LuOCl (P4/nmm) by rev-vdW-DF2 → energy of formation -3.18 eV/atom; vs measured: LuOCl (R-3m): formation enthalpy -981 kJ/mol (powder, 298 K, oxide melt drop solution calorimetry)